Computed values

PBE gives geikielite (MgTiO3) in R-3 an enthalpy of formation of -2.98 eV/atom. In the lab, it shows a formation enthalpy of -1572.8 kJ/mol (geikelite, 298.15 K).

PBE gives a 2D sheet of Nb3S5Se (remark: doubtful: it includes the strain energy of another functional's geometry) an enthalpy of formation of -1.09 eV/atom.

PBE predicts that Ti3NiSi4 in Pm (remark: doubtful: it includes the strain energy of another functional's geometry) has an enthalpy of formation of -0.53 eV/atom.

PBEsol gives Pt10Zn3Sn3 in Amm2 an enthalpy of formation of -0.42 eV/atom.

SevenNet-0 (machine-learned potential) gives ThNi2 in Fd-3m an enthalpy of formation of -0.40 eV/atom.

PBE+D3(BJ) predicts that GeSSe in P3m1 has an enthalpy of formation of -0.23 eV/atom.

PBEsol predicts that NaLiSbNbS6 in R3 (remark: doubtful: it includes the strain energy of another functional's geometry) has an enthalpy of formation of -0.74 eV/atom.

PBE+D3(BJ) predicts that BiNbTe4 in P-6m2 has an enthalpy of formation of -0.15 eV/atom.

LAK gives Ti3NiSi8 in Pm-3m an enthalpy of formation of 0.02 eV/atom.

PET-MAD-S 1.6+D3(BJ) (machine-learned potential) predicts that BeLu2P2S in P-6m2 has an enthalpy of formation of -1.21 eV/atom.

PBE predicts that BiVO4 in P-4m2 has an enthalpy of formation of -1.44 eV/atom.

r²SCAN predicts that WMoSi4 in Cmme has an enthalpy of formation of -0.38 eV/atom.

PBEsol gives rhombohedral KNbO3 (R3m before relaxation) (remark: doubtful: it includes the strain energy of another functional's geometry) an enthalpy of formation of -2.60 eV/atom. As measured, KNbO3 (orthorhombic perovskite, Amm2) has a formation enthalpy of -1336 kJ/mol (powder, 298 K, oxide melt solution calorimetry with thermochemical cycle).

r²SCAN predicts that bridgmanite (MgSiO3) in Pnma (remark: doubtful: it includes the strain energy of another functional's geometry) has an enthalpy of formation of -2.92 eV/atom. Experimentally, MgSiO3 (Pnma) has a formation enthalpy of -1445.1 kJ/mol, or -2.9955 eV/atom (perovskite, 298.15 K).

PBEsol predicts that Mn2ZrSnO6 in R3 has an enthalpy of formation of -2.09 eV/atom.

PBEsol predicts that MgZnSc4O8 in F-43m has an enthalpy of formation of -3.19 eV/atom.

PBEsol gives HfCoSi2 in Pmmm an enthalpy of formation of -0.46 eV/atom.

PBEsol predicts that Hf4PtMg in C2/m has an enthalpy of formation of -0.32 eV/atom.

PBEsol predicts that TaPbSe2 in P-6m2 has an enthalpy of formation of -0.68 eV/atom.

MACE-MPA-0 (machine-learned potential) gives CoNiGe2 in Pmn21 an enthalpy of formation of -0.28 eV/atom.

PET-OMat-S (machine-learned potential) predicts that Fe3PtCo2 in P4/mmm has an enthalpy of formation of -0.09 eV/atom.

LDA predicts that Fe2CO in R-3m (spin-polarized, FM) has an enthalpy of formation of -0.43 eV/atom.

SevenNet-l3i5 (machine-learned potential) gives a sheet of TiSSe an enthalpy of formation of -1.22 eV/atom.

PET-MAD-S 1.6 (machine-learned potential) gives Sn2Si3CGe4 in R3m an enthalpy of formation of 0.40 eV/atom.

PBEsol predicts that Cd3Se2Te in Immm has an enthalpy of formation of -0.38 eV/atom.

PBEsol predicts that BiInS3 in R3c has an enthalpy of formation of -0.47 eV/atom.

PBE gives ZnSnN2 in P-6m2 an enthalpy of formation of 0.31 eV/atom.

PBEsol gives NaSnN in P63mc an enthalpy of formation of -0.18 eV/atom.

PBE predicts that VFeP2S6 in C2 (remark: doubtful: it includes the strain energy of another functional's geometry) has an enthalpy of formation of -0.39 eV/atom.

PBE+U gives Na2Ni2O3F2 in C2 an enthalpy of formation of -1.60 eV/atom.

PBE gives Sr6N2BiSb in Fm-3m an enthalpy of formation of -0.90 eV/atom.

PBE gives Ga3ScO6 in R3 an enthalpy of formation of -2.19 eV/atom.